First-principles data

Formula & Space group & Case & Functional & Remark & Result & lab value \\
\hline
TaLuO$_4$ & No. 141 & - & DFT-PBE & - & atomic volume 14.3 Å³ per atom & TaLuO4 (P2/c): volume = 11.92 Å³/atom (diffraction) \\
NiCuFe$_2$(110) surface & No. 123 & d$_{slab}$ = 5.4 Å & DFT-PBE & - & mean nearest-neighbor separation 2.471 Å; film thickness (nucleus to nucleus) 3.538 Å; min. internuclear distance 2.447 Å & - \\
GeSi$_2$N$_4$ & No. 6 & neutral N monovacancy (site 4 of 8), periodic cell with 28 atoms & DFT (LDA) & - & computed largest eigenvalue gap in the neighborhood of the Fermi level 1.531 eV; computed HOMO-LUMO gap 0.000 eV & - \\
InGa$_2$PAs$_2$ & No. 119 & - & r²SCAN+D3(BJ) & doubtful: it includes the strain energy of another functional's geometry & formation enthalpy -0.41 eV/atom & - \\
Cd4ZnSe5 & I-4m2 & P substituting for Se (site 1 of 3), 10% P & DFT-r2SCAN & doubtful & total spin moment per cell 0.339 Bohr magnetons; maximum local spin moment 0.093 Bohr magnetons & - \\
ReWBa$_2$O$_6$ & No. 225 & neutral Ba monovacancy, periodic cell with 30 atoms & DFT-PBEsol & - & mean outward displacement of first-shell atoms from the defect site 0.011 Å; largest displacement of a host atom 0.107 Å & - \\
HfNbC2 & Pmmn & neutral Nb vacancy, 32-atom cell, from the pure elements & DFT-PBE & - & formation energy 6.19 eV & - \\
ZnYAsO & No. 129 & - & DFT-PBEsol & doubtful: it includes the strain energy of another functional's geometry & formation enthalpy -1.86 eV/atom & - \\
ordered WS$_{1.5}$Se$_{0.5}$ & No. 187 & substitutional Sb on the S site (site 3 of 3), site fraction 1/18 & DFT-PBE & doubtful: it includes the strain energy of another functional's geometry & substitution energy E$_{sub}$ 2.81 eV & - \\
BiSb$_3$Se$_2$Te$_4$ & No. 8 & - & PBE+D3(BJ) & - & B$_0$ 38 GPa & - \\
Au$_3$W & No. 225 & - & EAM (force field) & - & atomic volume 17.4 Å³ per atom & - \\
SiO$_2$ & No. 182 & substitutional Ga on the Si site, site fraction 1/12 & DFT-PBE & - & total spin moment per cell 0.999 Bohr magnetons; maximum local spin moment 0.135 Bohr magnetons & - \\